r²SCAN run on ζ-Fe2N-type CV2, at 5 GPa finished: longest distance from V to its first shell of neighbours = 2.025 Å, change in volume = -1.844 %
GGA-PBEsol run on BiO2 (C2/c), +3% biaxial strain in the (100) plane, other dimensions held finished: mean electron effective mass = 0.84 m_e
LDA run on 4Hb-TaS2 (P63/mmc), +3% uniaxial strain along [1-100] finished: volume = 18 Å³/atom; vs expt.: unstrained TaS2 (Fmm2): volume = 35.06 Å³/atom (diffraction)
GGA-PBEsol run on MnZnGe (P4/nmm) (remark: not the ground state) finished: density of states within about 0.2 eV of the Fermi level = 0.576 states/eV per atom, spin polarisation near the Fermi level = -15.41 %, shear modulus (Hill average) = 53.16 GPa, Young's modulus (Hill average) = 139.1 GPa, elastic constant C11 = 178.4 GPa, elastic constant C12 = 92.78 GPa
LDA run on TaPd (P4/nmm), +1% uniaxial strain along [100] finished: density of states within about 0.2 eV of the Fermi level = 0.572 states/eV per atom, mean Fermi velocity = 4.420 10⁵ m/s, energy relative to the unstrained cell = 0.558 meV/atom, uniaxial stress, positive in tension = 0.913 GPa
GGA-PBEsol run on Ni2Mn3 (P4/mmm) (remark: doubtful) finished: formation energy = 0.1 eV/atom
HSE run on minium (Pb3O4), -1.2% uniaxial strain along [110] finished: calculated band gap = 2.1 eV; vs expt.: unstrained Pb3O4 (red lead, P42/mbc): band gap = 2.14 eV
GGA-PBEsol run on CaHF (P-43m) finished: median energy of the optical transitions = 8.459 eV, energy relative to the F-43m order = -6.704 meV/atom